DFT results

PBE0@PBE run on Pb₂SSe, two-dimensional structure finished: calculated lowest direct bandgap = 2.322 eV
PBEsol run on tetragonal CrB (I41/amd), -1.5% uniaxial strain along [100] finished: volume per atom = 8.1 Å^3/atom [measured: unstrained CrB (Cmcm): volume = 8.50 Å³/atom (diffraction)]
PBEsol run on anatase hafnium oxide (I4₁/amd) (remark: without LO-TO splitting) finished: highest-frequency Γ mode without LO–TO splitting = 652 cm^-1 [measured: HfO2 (monoclinic, P21/c): highest zone-centre phonon = 774 cm⁻¹ (highest Raman-active mode, Raman spectroscopy)]
LDA run on InSbSe₂Te (R3m) finished: lowest zone-center optical phonon frequency (negative if imaginary) = 52.80 cm^-1
LDA run on α-germanium nitride, +3.6% uniaxial strain along [0001], other dimensions held finished: hole effective mass (harmonic mean over directions) = 1.522 mₑ
rSCAN run on W₃Ta₅ (Cmm2) finished: electronic density of states near the Fermi level (within about 0.2 eV) = 0.845 states/eV per atom
PBE run on Pb₂LaNbO₆ (Pmm2), -3% uniaxial strain along [001] (remark: doubtful) finished: hole effective mass (harmonic mean over directions) = 0.942 mₑ
PBEsol run on RbBiTe₂ (P6₃/mmc) finished: a-axis length = 4.527 angstrom, unit-cell parameter c = 17.00 angstrom, density = 6.048 g/cm³, average distance from each atom to its closest neighbor = 3.261 angstrom